With r²SCAN-L, we obtain for L10 FePt in P4/mmm a volume of 14.0 Å^3/atom. Experiment gives it a volume of 13.80 Å³/atom (diffraction).

With SevenNet-0 (machine-learned potential), we obtain for rhombohedral Hg6CdS7 in R3m a lowest q = 0 optical phonon frequency ν_opt (minus sign if imaginary) of 11.34 cm^-1.

Calculations on orthorhombic ordered GaP0.5As0.5 in Pmc2_1 with HSE06 yield a calculated VBM–CBM gap of 1.71 eV. Measurements on GaP0.5As0.5 (alloy, F-43m) find a band gap of 2.0 eV (300 K).

Calculations on chalcopyrite InCuTe2 ([110]–[001] shear strain: +3.6%) with PBEsol (remark: without LO-TO splitting) yield a highest-frequency Γ mode without LO–TO splitting of 181 cm^-1.

With BEEF-vdW, we obtain for NbGa in Cmcm a mean density of states in a window of roughly ±0.2 eV centred on E_F of 0.278 states/eV per atom and an avg. Fermi velocity v_F of 4.289 10⁵ m/s.

With PET-MAD-S 1.6+D3(BJ) (machine-learned potential), we obtain for cubic Li3N in Pm-3m (+3% axial strain in the [001] direction) an elastic strain energy of 4.450 meV atom⁻¹ and a σ (uniaxial, tension positive) of 3.222 GPa.

With sX-LDA, we obtain for Al2NP in Cm (-3% uniaxial strain along [100], other dimensions held) a calculated direct band gap of 0.607 eV.

Calculations on monoclinic Y2Ba2O5 in C2/m (-3% axial strain in the [100] direction) with ωB97X yield a calculated VBM–CBM gap of 9.13 eV.